| crystal | space group | system | method | V/N [Å^3/atom] | experiment |
|---|---|---|---|---|---|
| Mn3Al4Si3N10 | C2 | - | r2SCAN | 10.5 | - |
| CaFeVO5 | P-1 | - | r2SCAN+U | 12.2 | - |
| CsCrF4 | C2/c | - | r2SCAN+U | 19.2 | CsCrF4 (P-62m): volume = 17.28 Å³/atom (293 K, diffraction) |
| NaSi | P-43n | - | r2SCAN | 23.5 | NaSi (C2/c): volume = 24.23 Å³/atom (293 K, diffraction) |
| CoMnFe4O8 | F-43m | - | r2SCAN+U | 10.9 | - |
| TiRuP | P-62m | - | PBE | 13.8 | - |
| NbSeBr | R3m | - | r2SCAN | 24.2 | - |
| Na2GeB6Bi | P-3m1 | - | r2SCAN+rVV10 | 15.2 | - |
| KCrF3 | P3121 | - | r2SCAN+U | 14.6 | KCrF3 (I4/mcm): volume = 14.69 Å³/atom (diffraction) |
| UIr2BeSi | P4/nmm | - | r2SCAN | 15.6 | - |
| Si2O3(SO4) | I-4c2 | - | HSE06 | 16.2 | - |
| LuHf3Ti2 | P-62m | - | r2SCAN | 21.5 | - |
| CrTcI6 | P4_2/m | - | r2SCAN+rVV10 | 36.0 | - |
| Cr2NbO6 | C2/m | - | r2SCAN+U | 10.4 | - |
| ZrNi9Si4 | I4/mcm | - | r2SCAN | 11.7 | - |
| ScCrAl | Imma | - | PBE | 17.3 | - |
| ZrTe5 | Cmcm | - | PBE | 37.3 | - |
| RhVO4 | Cmm2 | - | r2SCAN | 10.1 | - |
| CsYHgTe3 | Cmcm | - | HSEsol | 36.4 | - |
| CaPd3Ge2 | P6/mmm | - | r2SCAN | 18.1 | - |
| CsCr2F6 | Imma | - | r2SCAN+U | 16.1 | - |
| Be3Ga2B2S9 | P1 | - | r2SCAN | 16.6 | - |
| CaIr2H4 | I4_1/a | - | r2SCAN | 9.6 | - |
| Eu2HF3 | P-62m | - | r2SCAN | 14.6 | - |
| LiTcO4 | P21/c | - | r2SCAN | 17.7 | - |
| CN | Pnnm | - | r2SCAN | 6.2 | - |
| KTiCrH7 | Cmme | - | PBE | 9.4 | - |
| Lu2CoRuO6 | P21/m | - | r2SCAN+U | 11.2 | - |
| B3O3N | P6_3/m | - | PBE | 7.0 | - |
| Mn2Al2Si | P4/nmm | - | r2SCAN | 13.8 | - |
| TlInS2 | R-3m | - | PBE | 24.9 | volume = 23.39 Å³/atom (diffraction) |
| LiAuSe | Cmme | spin polarisation off | r2SCAN+rVV10 | 21.2 | - |